Calculated properties

compound	symmetry	case	theory	remark	result	experiment
theta-Al2O3	C2/m	missing Al atom	DFT (r2SCAN)	v_Al(-3) may not be converged	transition level above valence band (-2/-3) 1.58 eV	-
MnC2O4·2H2O	C2/c	(001) surface, terminated by 2 O, with CH2 beneath, from the bulk band edges	hybrid DFT (HSE06)	-	ionization energy 7.70 eV	-
monoclinic TaLaO4	P2_1/c	self-trapped hole (STH)	DFT (r2SCAN)	-	trapping energy 0.70 eV; level above valence band 1.92 eV; distortion energy 1.22 eV	-
KAl2(PO4)2F·4H2O	Pba2	-	r²SCAN+rVV10	-	exfoliation energy without relaxing the layer 247.3 meV/Å²; layer spacing in the crystal 5.47 Å; shortest contact between layers 1.71 Å	-
orthorhombic SnCaO3	-	-	DFT (r2SCAN)	-	volume 12.4 Å³ per atom	volume 12.42 Å³/atom (diffraction)
ZnNi2O5	C2/m	-	r²SCAN+U	-	formation energy -0.85 eV per atom	-
silver fluoride (Ag2F5)	P-1	(001) surface, F-terminated, with F and F beneath, from the bulk band edges	hybrid DFT (HSE06)	-	ionization energy 10.25 eV	-
ZrSiO4	I41/amd	Al on Si's site next to N on O's site	DFT (r2SCAN)	the host may rearrange around Al_Si–N_O(+2)	binding energy (positive if they attract) (Al_Si(-1) + N_O(+3) → Al_Si–N_O(+2)) 3.17 eV	-
Sr3Ta6Si4O26	P-62m	Sm on Sr's site	hybrid DFT (HSE06)	4f levels left out	transition level above valence band (+1/0) 4.71 eV; transition level below conduction band (+1/0) 0.00 eV	-
LaV2O9I	Pbcm	O self-interstitial, Δμ from equilibrium with the host's decomposition products	r²SCAN with HSE06 band edges	further charges may be stable	formation energy with Fermi level at valence band top (charge +4) -3.09 eV; formation energy with Fermi level at valence band top (charge +3) -1.99 eV; formation energy with Fermi level at valence band top (charge +2) -1.05 eV; formation energy with Fermi level at valence band top (charge +1) 0.04 eV; formation energy with Fermi level at valence band top (charge 0) 1.09 eV; formation energy with Fermi level at valence band top (charge -1) 4.22 eV	-
lanthanum niobium oxide (La3Nb8O24)	C2/m	(20-1) surface, terminated by half a plane of O, with O beneath	DFT (r2SCAN)	-	work function 4.91 eV	-
cubic perovskite NbBaO3	Pm-3m	-	DFT (r2SCAN)	-	volume 13.8 Å³ per atom	volume 13.18 Å³/atom (diffraction)